DFT results

| crystal | space group | method | remark | calculated band gap [eV] | measured |
|---|---|---|---|---|---|
| Ca<sub>5</sub>VN<sub>5</sub> | Pbcm | hybrid DFT (HSE06) | - | 2.79 | - |
| Ba<sub>3</sub>Bi<sub>5</sub>O<sub>12</sub> | Ia-3d | hybrid DFT (HSE06) | - | 0.00 | - |
| Nb<sub>3</sub>C<sub>2</sub> | Fddd | DFT (r2SCAN) | - | 0.00 | - |
| Ba<sub>2</sub>LuBiO<sub>6</sub> | R-3 | r2SCANh | - | 3.32 | - |
| CuRuO<sub>4</sub> | Pnc2 | hybrid DFT (HSE06) | - | 1.14 | - |
| BaCaTi<sub>2</sub>O<sub>6</sub> | I4mm | r2SCANh | - | 3.33 | - |
| Bi<sub>2</sub>OTe<sub>2</sub> | P4/nmm | HSE06+D3 | - | 0.83 | - |
| ilmenite-type MnSnO<sub>3</sub> | - | hybrid DFT (HSE06) | - | 2.39 | - |
| Y<sub>5</sub>Si<sub>3</sub>N<sub>9</sub> | Cmce | hybrid DFT (HSE06) | - | 3.03 | - |
| Ag<sub>2</sub>HgGeSeS<sub>3</sub> | Pc | an optimally tuned hybrid with spin-orbit coupling | - | 1.57 | - |
| MnGa2S4 | I-4 | hybrid DFT (HSE06) | - | 3.58 | band gap = 3.47 eV (single crystal, in the basal plane, spectroscopic ellipsometry) |
| CdGaSbTe | R3m | hybrid DFT (HSE06) | - | 0.60 | - |
| Ag3 Au1 Te2 | I4132, cubic | r2SCAN0 | - | 1.47 | band gap = 0.58 eV (cubic petzite, powder, 300 K, UV-Vis-NIR diffuse reflectance) |
| ordered MgTe<sub>0.75</sub>Se<sub>0.25</sub> | Pmm2 | r2SCAN+rVV10 | - | 2.59 | - |
| AgAlSnS<sub>4</sub> | I-4 | r2SCANh | - | 2.75 | - |
| Sc<sub>6</sub>TeO<sub>12</sub> | R-3 | hybrid DFT (HSE06) | - | 5.47 | - |
| ordered Ga<sub>0.75</sub>Al<sub>0.25</sub>P | I-42m | G0W0 with spin-orbit coupling | - | 2.44 | - |
| defect chalcopyrite ZnAl<sub>2</sub>Te<sub>4</sub> | - | DD-r2SCANH with spin-orbit coupling | - | 2.46 | - |
| TeSO5 | P-1 | hybrid DFT (HSE06) | - | 4.86 | - |
| PbCu<sub>2</sub>CdTe<sub>3</sub>Se | Cm | hybrid DFT (HSE06) | - | 0.00 | - |
| BaRu2O6 | P-31m | hybrid DFT (HSE06) | - | 2.19 | - |
| Cu2SnO3 | Cmc21 | hybrid DFT (HSE06) | - | 0.85 | - |
| Hf<sub>2</sub>Ni<sub>3</sub>As<sub>3</sub> | Pnma | DFT (r2SCAN) | - | 0.00 | - |
| GeSb2Te4 | R-3m | HSE06+D3 | without spin-orbit coupling | 0.18 | - |
| HgZnSn2As4 | I-4 | HSE06+D3 | - | 0.27 | - |
| LiNiVO<sub>4</sub> | P4<sub>1</sub>22 | r2SCAN+U | - | 2.74 | - |
| CaTiO<sub>3</sub> | R-3c | B3LYP | - | 4.13 | CaTiO3 (Pnma): band gap = 3.5 eV (powder) |
| GeTeSe | P2<sub>1</sub>/m | HSE06+D3 | without spin-orbit coupling | 0.00 | - |
| Cs<sub>2</sub>SmF<sub>5</sub> | Pnma | hybrid DFT (HSE06) | 4f levels left out | 8.72 | - |
| LiSnP | R-3m | hybrid DFT (HSE06) | - | 0.00 | - |
| stannite-type Cu<sub>2</sub>ZnSiTe<sub>4</sub> | - | hybrid DFT (HSE06) | - | 1.02 | band gap = 1.47 eV (tetragonal) |
| NbO(AsO<sub>4</sub>) | P4/n | DD-r2SCANH with spin-orbit coupling | - | 5.92 | - |